With r²SCAN, we obtain for hexagonal InPdY (P-62m) a density of 7.89 g/cm³, an energy above competing phases of -49 meV/atom, a cohesive energy of 4.44 eV/atom and a states at Fermi level of 0.76 per eV per atom.

With r²SCAN, we obtain for hexagonal LaPbZn (P6_3/mmc) a density of 8.38 g/cm³, an energy above competing phases of -58 meV/atom, a cohesive energy of 3.40 eV/atom and a states at Fermi level of 0.09 per eV per atom.

Calculations on rhombohedral Ni4Ti3 (R-3) with r²SCAN yield a density of 6.99 g/cm³, an energy above competing phases of 16 meV/atom, a cohesive energy of 5.07 eV/atom and a states at Fermi level of 0.67 per eV per atom.

With r²SCAN, we obtain for rhombohedral Sc2O3 (scandium oxide) (R-3c) (spin-unpolarized) a density of 3.92 g/cm³ and a cohesive energy of 7.14 eV/atom. Measurements on Sc2O3 (Ia-3) find a cohesive energy of 7.03 eV per atom (with the zero-point motion left in, extrapolated to 0 K, from enthalpies of formation and atomisation). Measurements on Sc2O3 (body-centred cubic, Ia-3) find a density of 3.864 g/cm³.

Calculations on RbTaF6 (F-43m) with PBE yield a density of 3.34 g/cm³, an energy above competing phases of 46 meV/atom and a cohesive energy of 5.22 eV/atom.

Calculations on rhombohedral B6MoReTi (R3m) (spin-unpolarized) with r²SCAN yield a density of 8.28 g/cm³, a cohesive energy of 6.68 eV/atom and a states at Fermi level of 0.26 per eV per atom.

With r²SCAN, we obtain for cubic FeAl2O4 (iron aluminate) (Fd-3m) a density of 4.29 g/cm³, an energy above competing phases of 48 meV/atom and a cohesive energy of 6.04 eV/atom. Measurements on it find a density of 4.2 g/cm³ (spinel (hercynite)).

Calculations on cubic AsCo2Fe (Fm-3m) with r²SCAN yield a density of 8.60 g/cm³, a cohesive energy of 4.28 eV/atom and a states at Fermi level of 0.74 per eV per atom.

With r2SCAN+U, we obtain for SrLa3MgNiO8 (Cm) a density of 6.40 g/cm³ and an energy above competing phases of -4 meV/atom.

With r2SCAN+rVV10, we obtain for orthorhombic BaI3Tl (Pnma) a density of 5.59 g/cm³, an energy above competing phases of 16 meV/atom and a cohesive energy of 3.32 eV/atom.

With PBE, we obtain for orthorhombic GePt2Sr (Cmcm) a density of 10.63 g/cm³, a cohesive energy of 4.80 eV/atom and a states at Fermi level of 0.45 per eV per atom.

With r²SCAN, we obtain for trigonal GaLi7Si (P3m1) a density of 1.75 g/cm³, an energy above competing phases of 28 meV/atom, a cohesive energy of 2.28 eV/atom and a states at Fermi level of 0.30 per eV per atom.

Calculations on cubic ordered CsHg0.5Zn0.5F3 (Fm-3m) with r²SCAN yield a density of 6.36 g/cm³, an energy above competing phases of -1 meV/atom and a cohesive energy of 3.36 eV/atom.

Calculations on Tb2MgS4 (C2/m) with r2SCAN+rVV10 yield a density of 4.79 g/cm³ and an energy above competing phases of 51 meV/atom. Measurements on Tb2MgS4 (MnY2S4 type) find a density of 5.15 g/cm³ (X-ray).

Calculations on cubic CdLiPd2 (Fm-3m) with r²SCAN yield a density of 8.94 g/cm³, an energy above competing phases of -23 meV/atom, a cohesive energy of 3.17 eV/atom and a states at Fermi level of 0.18 per eV per atom.

With PBE, we obtain for ε-indium sulfide a density of 4.72 g/cm³, an energy above competing phases of 30 meV/atom and a cohesive energy of 3.29 eV/atom. In the lab, In2S3 (I41/amd) shows a cohesive energy of 3.45 eV per atom (heats of formation). In the lab, In2S3 (β, I41/amd) shows a density of 4.613 g/cm³ (single crystal).